Computed values

InLaMgO4 [I4mm] by HSE06@PBE -> theoretical E_gap 2.91 eV
GaSc5N6 [C2/m] by r2SCAN+rVV10 -> theoretical E_gap 0.64 eV
PbMgO2 [P4/nmm] by DFT-PBEsol -> theoretical E_gap 1.75 eV
CaBr2 [Pnnm], on the lattice of CaCl2 by r2SCAN+D4 -> theoretical E_gap 4.87 eV
CdMgW2O8 [P2] by DFT-PBE -> theoretical E_gap 3.09 eV
ordered Sc0.5Al0.5N [R-3m] by GW (G0W0 from PBE) -> theoretical E_gap 1.92 eV
HfSSe [C2/m] by PBE+D3(BJ) -> theoretical E_gap 0.39 eV
BiSbBr [Cm] by PBE+D3(BJ) (remark: doubtful: the gap is so narrow that the bands may be crossed or inverted) -> theoretical E_gap 0.10 eV
ordered In0.25Ga0.5Al0.25P [Cm] by HSE06@PBE -> theoretical E_gap 2.17 eV
In4P2NSb [R3m], +1% biaxial strain in the (0001) plane, other dimensions held by DFT-PBEsol -> theoretical E_gap 0.00 eV
ordered Ge0.5Si0.5O2 [Ima2], on the lattice of SnSiO4 by DFT (LDA) -> theoretical E_gap 2.81 eV
VInTe4 [P2_1/m], no spin by LDA (VWN) -> theoretical E_gap 0.00 eV
Sn2Co3S2 [R-3m] by DFT-PBE -> theoretical E_gap 0.00 eV [observed: band gap = 0 eV (metallic, no gap)]
ordered Sn0.5Ge0.5S0.5Se1.5 [P3m1] by PBE0@PBE -> theoretical E_gap 1.25 eV
Sb4Se3Te3, sheet, -1.5% biaxial strain in its plane by rSCAN -> theoretical E_gap 0.46 eV
Ta2O5 [Pbam] by DFT-HSE06 -> theoretical E_gap 4.37 eV [observed: Ta2O5 (phase not stated): band gap = 3.9 eV]